Calculated properties

GaS, sheet by HSE06@PBE -> computed energy band gap 3.36 eV
Pb3ZrTi2O9 (space group Cmmm) by HSEsol -> computed energy band gap 3.25 eV
InAlPAs (space group Pm, #6), [010] axis strained uniaxially by -1.5% by HSE06@PBE -> computed energy band gap 1.62 eV
GaAlO3 (space group R-3, #148), -1.5% (0001) biaxial strain by HSE06@PBE -> computed energy band gap 5.74 eV; vs measured: GaAlO3 (alloy, R-3c): band gap 6.45 eV (film, XPS energy-loss onset)
In2AlN3 (space group P3m1) by HSE06@PBE -> computed energy band gap 1.32 eV
AgCuAl (space group C2/m, #12), +3% biaxial strain in (001), no Poisson relaxation by r2SCAN+rVV10 -> computed energy band gap 0.00 eV
Rb2AgInCl6 double perovskite by HSE06@PBE -> computed energy band gap 2.24 eV
Ti2CSi (space group R-3m, #166) by GGA-PBE -> computed energy band gap 0.00 eV